Calculated properties

## tetragonal SrMoO₄
DFT-PBEsol results
C44: 33.74 GPa
maximum zone-centre vibrational frequency of the computational cell: 880.9 1/cm
Hill-averaged Poisson ratio: 0.298
longitudinal sound velocity v_l (polycrystalline): 4.960 km s⁻¹
transverse elastic wave velocity in the polycrystal: 2.662 km s⁻¹
θ_D^el: 363.6 K
experimental value: C44 = 34.9 GPa (ultrasound velocities), Poisson's ratio = 0.3, longitudinal speed of sound = 5.106 km/s (298 K, Hill average from single-crystal elastic constants, ultrasonic pulse), transverse speed of sound = 2.712 km/s (Hill average from single-crystal elastic constants, ultrasonic pulse), Debye temperature = 252 K (scheelite, from elastic constants)

## TaNbMo₂ [Fm-3m]
DFT (r2SCAN) results
C44: 59.00 GPa
Drude ħω_p (rms average over x, y and z): 8.094 eV
orientationally averaged ρλ figure of merit: 6.775 10⁻¹⁶ Ω m²
Hill-averaged Poisson ratio: 0.348
longitudinal sound velocity v_l (polycrystalline): 5.394 km s⁻¹
transverse elastic wave velocity in the polycrystal: 2.603 km s⁻¹

## GaBP₂ [P-4m2], (001) plane strained biaxially by -1.5%
DFT-PBEsol results
C44: 99.93 GPa
elastic strain energy: 5.430 meV atom⁻¹
mean biaxial stress (tension positive): -3.518 GPa
Hill-averaged Poisson ratio: 0.232
longitudinal sound velocity v_l (polycrystalline): 7.807 km s⁻¹
transverse elastic wave velocity in the polycrystal: 4.611 km s⁻¹

## Hf2NbCN2 [P3m1]
PET-OMAD-S (machine-learned potential) results
C44: 201.1 GPa
Hill-averaged Poisson ratio: 0.239
longitudinal sound velocity v_l (polycrystalline): 6.302 km s⁻¹
transverse elastic wave velocity in the polycrystal: 3.690 km s⁻¹
θ_D^el: 542.0 K

## InCu₂Sn [P-6m2]
PET-OMat-S (machine-learned potential) results
C44: 35.03 GPa
Hill-averaged Poisson ratio: 0.368
longitudinal sound velocity v_l (polycrystalline): 3.583 km s⁻¹
transverse elastic wave velocity in the polycrystal: 1.638 km s⁻¹
θ_D^el: 205.2 K

## CaCd₂P₂ [P-3m1]
PET-OMAD-S (machine-learned potential) results
C44: 31.41 GPa
Hill-averaged Poisson ratio: 0.262
longitudinal sound velocity v_l (polycrystalline): 4.637 km s⁻¹
transverse elastic wave velocity in the polycrystal: 2.634 km s⁻¹
θ_D^el: 312.8 K

## Al [Fm-3m]
DFT-PBE results
C44: 36.47 GPa
maximum zone-centre vibrational frequency of the computational cell: 315.1 1/cm
experimental value: C44 = 28.5 GPa (cubic, single crystal, 298 K)

## zinc-blende ZnS
DFT-PBEsol results
C44: 48.40 GPa
Hill-averaged Poisson ratio: 0.311
longitudinal sound velocity v_l (polycrystalline): 5.461 km s⁻¹
transverse elastic wave velocity in the polycrystal: 2.860 km s⁻¹
θ_D^el: 355.9 K
experimental value: C44 = 44.6 GPa (cubic), Poisson's ratio = 0.29 (sphalerite, CVD material), longitudinal speed of sound = 5.36 km/s (sphalerite), transverse speed of sound = 2.56 km/s (sphalerite, mean value for mineral), Debye temperature = 315 K (cubic, 300 K)

## Li₂RhIn [F-43m]
DFT-PBEsol results
C44: 49.90 GPa
Hill-averaged Poisson ratio: 0.345
longitudinal sound velocity v_l (polycrystalline): 4.268 km s⁻¹
transverse elastic wave velocity in the polycrystal: 2.075 km s⁻¹
θ_D^el: 280.8 K

## AlB2-type NbB₂ [P6/mmm]
DFT-PBEsol results
C44: 240.8 GPa
Hill-averaged Poisson ratio: 0.202
longitudinal sound velocity v_l (polycrystalline): 9.303 km s⁻¹
transverse elastic wave velocity in the polycrystal: 5.685 km s⁻¹
θ_D^el: 895.4 K
experimental value: Debye temperature = 720 K (300 K)

## CuAu-ordered InGaSb₂
PET-OMAD-S (machine-learned potential) results
C44: 29.86 GPa
Hill-averaged Poisson ratio: 0.274
Vickers hardness (empirical model): 3.430 GPa
longitudinal sound velocity v_l (polycrystalline): 3.596 km s⁻¹
transverse elastic wave velocity in the polycrystal: 2.007 km s⁻¹
θ_D^el: 210.6 K

## Sc₃In [Pm-3m]
DFT-PBEsol results
C44: 44.21 GPa
Hill-averaged Poisson ratio: 0.271
longitudinal sound velocity v_l (polycrystalline): 4.946 km s⁻¹
transverse elastic wave velocity in the polycrystal: 2.772 km s⁻¹
θ_D^el: 326.8 K
experimental value: Sc3In (P63/mmc): Debye temperature = 343 K (from elastic constants, sound velocity)

## YLuCo₆B₄ [P6/mmm]
PET-OMAD-S (machine-learned potential) results
C44: 121.4 GPa
maximum zone-centre vibrational frequency of the computational cell: 684.3 1/cm
energy relative to the composition-weighted average of YCo₃B₂ and LuCo₃B₂ in their P6/mmm forms: -0.027 meV atom⁻¹
Hill-averaged Poisson ratio: 0.273
longitudinal sound velocity v_l (polycrystalline): 6.408 km s⁻¹
transverse elastic wave velocity in the polycrystal: 3.579 km s⁻¹

## TiZr₂NbN₄ [P-6m2]
PET-MAD-S 1.6 (machine-learned potential) results
C44: 151.5 GPa
Hill-averaged Poisson ratio: 0.203
longitudinal sound velocity v_l (polycrystalline): 8.185 km s⁻¹
transverse elastic wave velocity in the polycrystal: 4.998 km s⁻¹
θ_D^el: 737.5 K

## RbSnAs [P6₃mc]
PET-MAD-S 1.6 (machine-learned potential) results
C44: 17.17 GPa
Hill-averaged Poisson ratio: 0.254
longitudinal sound velocity v_l (polycrystalline): 3.184 km s⁻¹
transverse elastic wave velocity in the polycrystal: 1.828 km s⁻¹
θ_D^el: 187.6 K

## HfZrNb2N4 [P-6m2]
PET-MAD-S 1.6 (machine-learned potential) results
C44: 162.8 GPa
Hill-averaged Poisson ratio: 0.202
longitudinal sound velocity v_l (polycrystalline): 7.089 km s⁻¹
transverse elastic wave velocity in the polycrystal: 4.333 km s⁻¹
θ_D^el: 637.0 K

## CaCd₂Sb₂ [P-3m1]
DFT-PBEsol results
C44: 13.22 GPa
Hill-averaged Poisson ratio: 0.314
longitudinal sound velocity v_l (polycrystalline): 3.419 km s⁻¹
transverse elastic wave velocity in the polycrystal: 1.781 km s⁻¹
θ_D^el: 195.5 K

## InGa₃P₄ [P-4m2]
PET-OMAD-S (machine-learned potential) results
C44: 49.70 GPa
Hill-averaged Poisson ratio: 0.279
Vickers hardness (empirical model): 5.793 GPa
longitudinal sound velocity v_l (polycrystalline): 5.364 km s⁻¹
transverse elastic wave velocity in the polycrystal: 2.969 km s⁻¹
θ_D^el: 354.9 K

## TiMoCo₆ [P-6m2]
SevenNet-l3i5 (machine-learned potential) results
C44: 55.69 GPa
Hill-averaged Poisson ratio: 0.372
longitudinal sound velocity v_l (polycrystalline): 5.695 km s⁻¹
transverse elastic wave velocity in the polycrystal: 2.571 km s⁻¹
θ_D^el: 382.2 K

## rorisite (CaFCl) [P4/nmm]
PET-OMAD-S (machine-learned potential) results
C44: 34.16 GPa
Hill-averaged Poisson ratio: 0.281
longitudinal sound velocity v_l (polycrystalline): 5.581 km s⁻¹
transverse elastic wave velocity in the polycrystal: 3.081 km s⁻¹
θ_D^el: 400.2 K

## AgNi [P-3m1]
PET-OMat-S (machine-learned potential) results
C44: 28.13 GPa
Hill-averaged Poisson ratio: 0.366
longitudinal sound velocity v_l (polycrystalline): 4.244 km s⁻¹
transverse elastic wave velocity in the polycrystal: 1.948 km s⁻¹
θ_D^el: 268.9 K

## layered LiCoO₂, under 15 GPa pressure
PET-OMAD-S (machine-learned potential) results
C44: 97.15 GPa
Hill-averaged Poisson ratio: 0.259
longitudinal sound velocity v_l (polycrystalline): 8.149 km s⁻¹
transverse elastic wave velocity in the polycrystal: 4.647 km s⁻¹
θ_D^el: 794.1 K
experimental value: LiCoO2 (R-3m): transverse speed of sound = 4.09 km/s (roughly, at 95% of full density, by pulse-echo ultrasound, on a textured polycrystal); LiCoO2 (R-3m) at ambient pressure: Poisson's ratio = 0.24 (pulse-echo ultrasound), longitudinal speed of sound = 6.961 km/s (polycrystal, 95% dense, ultrasonic pulse-echo)

## WMoAgAl₅ [P4/mmm]
DFT-PBEsol results
C44: 95.74 GPa
Hill-averaged Poisson ratio: 0.246
longitudinal sound velocity v_l (polycrystalline): 6.272 km s⁻¹
transverse elastic wave velocity in the polycrystal: 3.640 km s⁻¹
θ_D^el: 485.8 K

## B2 RhAl [Pm-3m], under 1.5 GPa pressure
DFT-PBEsol results
C44: 123.4 GPa
Hill-averaged Poisson ratio: 0.298
longitudinal sound velocity v_l (polycrystalline): 6.574 km s⁻¹
transverse elastic wave velocity in the polycrystal: 3.529 km s⁻¹
θ_D^el: 498.5 K